We ran HSE06 on Hg2SnF6 (space group C2/m) and found that its computed minimum vertical gap between the valence and conduction bands is 4.25 eV.

When Cs2Sn2O3 (space group R-3m) is calculated with r²SCAN+rVV10, the average volume per atom is 25.4 Å³/atom. In experiments on Cs2Sn2O3 (Pnma), the volume is 26.63 Å³/atom (diffraction).

We ran rev-vdW-DF2 on GeCl2 (space group Fdd2, no. 43) and found that its E_f is -0.92 eV/atom.

We ran PBE on Fe3GaGe2 (space group P6/mmm) and found that its density ρ is 7.27 g/cm3, its E_hull (compound itself excluded from the hull) is -32 meV per atom, its atomization energy per atom is 4.32 eV/atom and its DOS(EF) is 0.41 per eV per atom.

When LuHf2CN (space group P3m1, no. 156) is calculated with r2SCAN, the average volume per atom is 15.2 Å³/atom.

When Sc9Be4Si8Te3 (space group P-62m, no. 189) is calculated with r2SCAN, the average volume per atom is 17.8 Å³/atom.

When NaFe2O4 (space group P2/m, no. 10) is calculated with r2SCAN (remark: the magnetic order is undecided), the max. atomic moment is 3.87 μ_B, the saturation magnetic polarisation Js is 0.43 T and the energy change from FM to the most stable non-FM ordering is -57 meV per magnetic atom.

We ran PBE on MgAlCr2O6 (space group R3, no. 146) and found that its E_f is -2.32 eV/atom.